First-principles data

Task: estimate the DFT-r2SCAN result for NaVTeO₅ (space group #14).
Answer: calculated band gap 3.4 eV

Task: estimate the DFT-HSE06 result for NaBaBi (space group #189).
Answer: calculated band gap 0.9 eV

Task: estimate the DFT-r2SCAN result for tetragonal PbTiO₃.
Answer: calculated band gap 2.1 eV

Task: estimate the DFT-HSE06 result for BaAgSeF (space group Cmme).
Answer: calculated band gap 3.0 eV

Q: What does DFT-HSE06 give for Sr₃AlP₃ (space group #64)?
A: The calculated band gap is 1.8 eV.

Task: estimate the DFT-HSE06 result for KLaCdTe₃ (space group #160).
Answer: calculated band gap 2.1 eV

Experiment gives Sr2ZnO2Cl2 (I4/mmm) a band gap of 3.66 eV (powder, 295 K, diffuse reflectance).
Task: estimate the DFT-HSE06 result for Sr₂ZnO₂Cl₂ (space group #139).
Answer: calculated band gap 3.4 eV

Experiment gives Zn(OH)F (Pna21) an optical gap of 3.25 eV (298 K, indirect transition assumed, UV-Vis Tauc plot).
Q: What does DD-r2SCANH with spin-orbit coupling give for Zn(OH)F (space group #62)?
A: The calculated band gap is 7.2 eV.

Q: What does DFT-HSE06 give for NaBa₃TaO₆ (space group #167)?
A: The calculated band gap is 4.9 eV.

Q: What does DD-RSH-CAM with spin-orbit coupling give for LiZn2AlSe4 (space group I-4)?
A: The calculated band gap is 3.6 eV.

Experimentally, Ba0.5Sr0.5TiO3 (alloy, Pm-3m) has an optical gap of 3.2 eV (film, spin-coated at 8000 rpm on Si, annealed at 850 C, Tauc plot from reflectance).
Task: estimate the DFT-HSE06 result for BaSrTi₂O₆ (space group #160).
Answer: calculated band gap 3.7 eV

Q: What does DFT-HSE06 give for NbPSe (space group #71)?
A: The calculated band gap is 0.0 eV.